Simulation summary

| crystal | space group | case | functional | remark | result | expt. |
|---|---|---|---|---|---|---|
| CsFeMo2O8 (cesium iron molybdenum oxide) | No. 147 | neutral Cs self-interstitial, periodic cell with 36 atoms | MS0 | not the ground state | calculated maximum bandgap in the neighbourhood of the Fermi energy 1.739 eV; calculated E_LUMO − E_HOMO 0.000 eV | - |
| α-mercury sulfide | - | - | LAK | - | calculated maximum bandgap in the neighbourhood of the Fermi energy 1.903 eV; calculated E_LUMO − E_HOMO 1.903 eV | band gap 2.1 eV (red HgS) |
| InSiTe3 | No. 162 | substitutional Rh impurity at the In site, 1-in-6 replacement | rVV10 | - | calculated maximum bandgap in the neighbourhood of the Fermi energy 0.205 eV; calculated E_LUMO − E_HOMO 0.205 eV | - |
| BaH2O7Cl2 | No. 15 | substitutional Br impurity at the Cl site, 1-in-4 replacement | vdW-DF3-opt1 | - | calculated maximum bandgap in the neighbourhood of the Fermi energy 4.164 eV; calculated E_LUMO − E_HOMO 4.164 eV | - |
| α-V2O5 | Pmmn | Bi substituting for V, 1 in 8 | DD-r2SCANH | - | calculated maximum bandgap in the neighbourhood of the Fermi energy 3.272 eV; calculated E_LUMO − E_HOMO 3.272 eV | undoped V2O5 (Pmmn): band gap 2.1 eV |
| Li3HTeO4 | No. 11 | substitutional Cu impurity at the Li site (site 1 of 2), 1-in-12 replacement | HSE06+D3(BJ) | - | calculated maximum bandgap in the neighbourhood of the Fermi energy 3.315 eV; calculated E_LUMO − E_HOMO 3.315 eV | - |
| InSeS | No. 14 | substitutional Cd impurity at the In site, 1-in-8 replacement | DFT (PBEsol) | - | calculated maximum bandgap in the neighbourhood of the Fermi energy 1.101 eV; calculated E_LUMO − E_HOMO 0.000 eV | - |
| chalcopyrite silver aluminum selenide | - | substitutional Ga impurity at the Ag site, 1-in-8 replacement | hybrid DFT (HSE06) | - | calculated maximum bandgap in the neighbourhood of the Fermi energy 0.843 eV; calculated E_LUMO − E_HOMO 0.843 eV | undoped AgAlSe2 (chalcopyrite, I-42d): band gap 2.55 eV |
| Ag2GeSeTe2 | No. 8 | substitutional Pb impurity at the Ge site, 1-in-6 replacement | hybrid DFT (HSE06) | - | calculated maximum bandgap in the neighbourhood of the Fermi energy 0.443 eV; calculated E_LUMO − E_HOMO 0.443 eV | - |
| lithium triniobate | No. 8 | - | hybrid DFT (HSE06) | - | calculated maximum bandgap in the neighbourhood of the Fermi energy 3.819 eV; calculated E_LUMO − E_HOMO 3.819 eV | LiNb3O8 (P21/c): band gap 3.89 eV (powder, optical absorption edge) |
| Ga3AlAs4 (gallium aluminum arsenide) | No. 156 | substitutional Bi impurity at the As site (site 1 of 4), 1-in-16 replacement | HSE06@PBE | - | calculated maximum bandgap in the neighbourhood of the Fermi energy 1.019 eV; calculated E_LUMO − E_HOMO 1.019 eV | Ga0.75Al0.25As (alloy, F-43m): band gap 1.81 eV (film, 300 K, direct, reflectivity) |
| Rb2CaZnF6 (rubidium calcium zinc fluoride) | No. 225 | substitutional S impurity at the F site, 1-in-24 replacement | DD-RSH-CAM | doubtful: the run may have ended in a false, metastable or unconverged electronic or spin state | calculated maximum bandgap in the neighbourhood of the Fermi energy 6.080 eV; calculated E_LUMO − E_HOMO 0.000 eV; maximum site-projected spin moment 0.625 Bohr magnetons | - |